First-principles data

1. Ni2PdIn3 [Cmmm, #65], +1% isotropic strain within the (001) plane: r2SCAN density of states within about 0.2 eV of the Fermi energy 0.490 states/eV per atom, elastic strain energy 2.715 meV atom⁻¹, average in-plane stress (tensile positive) 2.294 GPa
2. LuInAl2As4 [P4/mmm, #123], in the ScInAl2As4 lattice: LAK density of states within about 0.2 eV of the Fermi energy 0.264 states/eV per atom
3. CaTl2Si2 [P4mm, #99], +0.5% isotropic strain within the (110) plane: PBE (remark: doubtful) density of states within about 0.2 eV of the Fermi energy 0.271 states/eV per atom
4. hcp Al, +1% isotropic strain within the (0001) plane: r2SCAN density of states within about 0.2 eV of the Fermi energy 0.387 states/eV per atom, mean Fermi speed 15.32 10⁵ m/s
5. Ta2Ru3Al3 [Pmmm]: PBEsol density of states within about 0.2 eV of the Fermi energy 0.475 states/eV per atom
6. CeB3C3 [R3m, #160]: r2SCAN (remark: doubtful) density of states within about 0.2 eV of the Fermi energy 0.268 states/eV per atom, spin polarisation near the Fermi level 39.73 %, maximum local spin moment 0.630 Bohr magnetons
7. cubic perovskite SrRuO3, at 7.5 GPa: r2SCAN density of states within about 0.2 eV of the Fermi energy 0.231 states/eV per atom, spin polarisation near the Fermi level -64.87 %, maximum local spin moment 1.436 Bohr magnetons; vs experiment: SrRuO3 (Pnma) at ambient pressure: ordered moment 1.4 μB (for Ru, neutron powder diffraction)
8. CoPdNi [I4mm, #107]: vdW-DF-C09 density of states within about 0.2 eV of the Fermi energy 1.128 states/eV per atom, mean Fermi speed 2.977 10⁵ m/s, spin polarisation near the Fermi level -69.64 %, maximum local spin moment 1.816 Bohr magnetons
9. NbRe [Cmmm, #65]: r2SCAN density of states within about 0.2 eV of the Fermi energy 0.528 states/eV per atom, mean Fermi speed 7.381 10⁵ m/s
10. AlB2-type NbB2 [P6/mmm, #191]: LDA density of states within about 0.2 eV of the Fermi energy 0.319 states/eV per atom, mean Fermi speed 8.551 10⁵ m/s
11. PtTl4 [Im-3m, #229], at 4 GPa: PBE density of states within about 0.2 eV of the Fermi energy 0.574 states/eV per atom
12. MoReS6 [P4/m], at 4 GPa: RPBE+SOC density of states within about 0.2 eV of the Fermi energy 0.344 states/eV per atom
13. WAsBr [P-6m2, #187], at 1.5 GPa: LAK density of states within about 0.2 eV of the Fermi energy 0.647 states/eV per atom
14. Ba2TiMnO6 [P4/mmm, #123]: TPSS (remark: not the ground state; doubtful) density of states within about 0.2 eV of the Fermi energy 0.100 states/eV per atom, spin polarisation near the Fermi level 64.04 %
15. GaBSb2 [R3m, #160], at 3 GPa: r2SCAN density of states within about 0.2 eV of the Fermi energy 0.030 states/eV per atom
16. CrTaNb2N4 [R-3m, #166], in the TiTaNb2N4 lattice: PBEsol (remark: doubtful) density of states within about 0.2 eV of the Fermi energy 0.461 states/eV per atom, maximum local spin moment 2.323 Bohr magnetons